DFT results

compound  space group  system  method  volume per atom [Å³ per atom]  experiment
InHf3N  Pm-3m, #221  -  r2SCAN  17.6  -
BaSrCl4  P4/mmm  -  PBEsol+D3  29.1  -
Cr6Ti7  R-3m, #166  -  PBEsol  13.9  -
double perovskite YBa2SbO6  Fm-3m, #225  -  MACE-MPA-0 (machine-learned potential)  15.5  -
Y6AsBi3Sb2  C2, #5  -1.5% axial strain in the [100] direction  PET-OMAD-S (machine-learned potential)  28.4  -
In3Ag3Ni4  P2/m, #10  -  MACE-MPA-0 (machine-learned potential)  17.4  -
ZnAg2SiSSe3  Cm, #8  -  r2SCAN  23.3  -
Pd2BaSb2  I4/mmm, #139  -  SG4  24.0  -
Ru3Ni4Co  Cmm2, #35  -  PBEsol  11.5  -
Zn5HgSe2Te4  P3m1, #156  -  PBEsol  27.1  -
MoTa6  I4/mmm, #139  at p = 6 GPa  WC  16.9  -
Pb3ZnTe4  P-43m  -  r2SCAN  42.5  -
Mo2PbMgO8  I-4, #82  -  HSE06  13.1  -
CuSi  F-43m, #216  -  LDA  17.8  -
Bi2ScKO6  R3, #146  ordered, space group R3, 100% unlike pairs  r2SCAN  15.0  -
TaYN2O  C2/m, #12  -  MACE-MPA-0 (machine-learned potential)  12.7  -
CrTaTi4Si4  P3m1, #156  -  PET-OMat-S (machine-learned potential)  17.2  -
Sr2Ga2Bi  Cmmm  -  r2SCAN  29.4  -
HfZn4GeO8  C2/m, #12  -  HSE06  11.2  -
PtHf3  Pm-3n, #223  -  WC  19.2  -
Ag2Mn3Rh  Pm, #6  -  PBEsol  14.5  -
Ir3MoSi5  P3m1, #156  -  mBEEF  15.4  -
AlMg5Ag4  P4/mmm, #123  -  MACE-MPA-0 (machine-learned potential)  18.7  -
VTi4N4  I4/m, #87  -  BEEF-vdW  10.3  -
SnKRbCl6  I-4, #82  -  LAK  27.8  -
AlCsTe2  Immm, #71  at p = 4 GPa  PBEsol  32.6  -
Ni3Sb  P6_3/mmc, #194  at p = 15 GPa  PBEsol  11.6  Ni3Sb (Pmmn) at ambient pressure: volume = 13.02 Å³/atom (diffraction)
GaMn4C2As  P-6m2, #187  at p = 1.5 GPa  SCAN  11.1  -
Y5N  R-3m, #166  -1.5% axial strain in the [1-100] direction  HSE06  26.7  -
La2Rh  R-3m  -  PBEsol  29.7  -
AlNb2N  P6_3/mmc, #194  -  PET-OMat-S (machine-learned potential)  14.3  -
In3LiAs2S2  P-4m2, #115  -  BEEF-vdW  26.6  -